Simulation summary

When Cs2NbO3F (space group I4mm) is calculated with SevenNet-0 (machine-learned potential) (remark: without LO-TO splitting), the highest zone-center phonon is 780 cm⁻¹.
When Mg3NiSc4 (space group Im-3m) is calculated with DFT (r2SCAN), the volume is 20.9 Å³ per atom.
When silver iodate (space group R3m) is calculated with DFT (r2SCAN) (remark: doubtful: two programs disagree under PBEsol), the hole mass (harmonic mean over directions) is 0.702 m_e.
We ran DFT (r2SCAN) on Ga3AlPAs3 (space group Pmm2) and found that its volume is 22.2 Å³ per atom.
When Al5As3Se3 (space group Pmm2) is calculated with rSCAN, the calculated band gap is 1.64 eV.
We ran DFT (r2SCAN) on cubic strontium titanate (sheared by +3.38% between the [110] and [001] axes) (remark: without LO-TO splitting) and found that its highest zone-center phonon is 550 cm⁻¹. In the lab, unstrained SrTiO3 (cubic perovskite, Pm-3m) shows a highest zone-centre phonon of 546 cm⁻¹ (earlier experimental reports).
When the thallium cadmium rhodium chloride TlCdRhCl6 (space group P312) is calculated with hybrid DFT (HSE06), the formation energy is -1.06 eV per atom.
When PrRuSi (space group P4/nmm) (on the lattice of PrCoSi) is calculated with DFT (PBEsol), the magnetic moment is 0.71 μB per atom.
We ran PBEsol+DMFT on the hafnium niobium carbide HfNb2C3 (space group P-3m1) and found that its largest lasting moment of a d shell in the paramagnet is 0.074 μB, its largest instantaneous moment of a d shell is 1.651 μB and its mass enhancement of the quasiparticles is 1.039.
When kesterite-type copper zinc germanium sulfide is calculated with DFT (r2SCAN), the volume is 18.5 Å³ per atom.
When the molybdenum tungsten oxide Mo3WO12 (space group Cm) (external pressure of 6 GPa) is calculated with DFT (r2SCAN), the longest distance from Mo to its first shell of neighbours is 1.784 Å and the change in volume is -4.030 %.
We ran AM05 on B5Bi2As2Sb (space group R3m) (ε_biax = +2% in the (0001) plane) and found that its calculated band gap is 0.16 eV.
We ran DFT (PBEsol) on AgGaS2 (space group P3m1) and found that its highest zone-centre vibration of the computed cell is 367.7 cm⁻¹.
When the magnesium cobalt boride MgCoB (space group P4/nmm) is calculated with hybrid DFT (HSE06), the calculated band gap is 0.00 eV.
When LaCl2I (space group R-3m) is calculated with r²SCAN+D3(BJ), the formation energy is -2.47 eV per atom.
When Zn2STe (space group I-42d) is calculated with DFT (PBEsol), the static dielectric constant is 10.7.
We ran DFT (PBEsol) on the Ti-Cd compound TiCd2 (space group P4/nmm) (remark: doubtful) and found that its density of states within about 0.2 eV of the Fermi level is 0.609 states/eV per atom.
We ran RS-DDH on the strontium zinc oxide SrZn2O3 (space group Immm) (ε_biax = -3% in the (001) plane) and found that its calculated band gap is 3.32 eV.
We ran DFT (r2SCAN) on In4AlP4Bi (space group Imm2) and found that its volume is 26.7 Å³ per atom.
When the hafnium zirconium carbide HfZr3C (space group Pm-3m) is calculated with DFT (PBEsol), the bulk modulus is 138 GPa.
When the Y-Pd-Zn compound Y3PdZn2 (space group P-3m1) is calculated with DFT (PBEsol), the formation energy is -0.53 eV per atom.
We ran DD-RSH-CAM on AlInO2Cl2 (space group Pmm2) and found that its calculated band gap is 6.69 eV.
We ran PET-OMat-S (machine-learned potential) on Al7As5Sb2 (space group R3m) and found that its formation energy is -0.36 eV per atom.
When the Ag-Au-In compound AgAuIn4 (space group P4/mmm) (lattice parameters set to NiAuIn4 values) is calculated with DFT (PBEsol), the resistivity from phonons at 300 K (in the basal plane) is 6.337 μΩ cm, the resistivity from phonons at 300 K (along c) is 6.486 μΩ cm, the electron-phonon coupling constant λ is 0.355 and the electrons' mean free path at 300 K is 17.45 nm.